Simulation summary

DFT (PBEsol) predicts that Ga8N5P3 (space group P3m1, trigonal) (remark: doubtful: it includes the strain energy of another functional's geometry) has an enthalpy of formation of -0.3 eV/atom.
HSE06@PBE gives AgO (space group P21/c, monoclinic) (+1.6% biaxial strain in the (001) plane, other dimensions held) (remark: doubtful: the step to a band edge, which was taken from another method's bands, may not hold here) a theoretical Eg^dir of 0.690 eV.
HSEsol predicts that Bi4Ge2Se3Te5 (space group R3m, rhombohedral) (remark: doubtful: the step to a band edge, which was taken from another method's bands, may not hold here) has a theoretical band gap Eg of 0.2 eV.
DFT (PBEsol) gives K2S3 (space group Cmc21) a mean atomic volume of 26 Å^3/atom. In the lab, it shows a volume of 27.08 Å³/atom (diffraction).
PET-OMat-S (machine-learned potential) gives FeZnB8 (space group C2/m) (remark: without LO-TO splitting) a highest Γ-point phonon frequency of 871 cm^-1.
r2SCAN meta-GGA gives Ta3W2C5 (space group R-3m) (-1.5% biaxial strain in the (0001) plane) an energy difference ΔE with respect to the unstrained lattice of 10.62 meV atom⁻¹ and an average of the two in-plane principal stresses (tension taken as positive) of -10.40 GPa.
r2SCAN meta-GGA predicts that O6RuSr2Zr (space group I4/m, tetragonal) has an electronic DOS in a window of about ±0.2 eV centered on the Fermi energy of 0.265 states/eV per atom, a spin polarization near the Fermi level of -100 % and a maximum atom-resolved spin moment of 1.492 μ_B.
rigid-ion Morse (force field) predicts that Ruddlesden-Popper O4Sr2Ti (+2% uniaxial strain along [100]) has an energy difference ΔE with respect to the unstrained lattice of 2.285 meV atom⁻¹ and a stress along the uniaxial loading direction (positive for tension) of 2.587 GPa.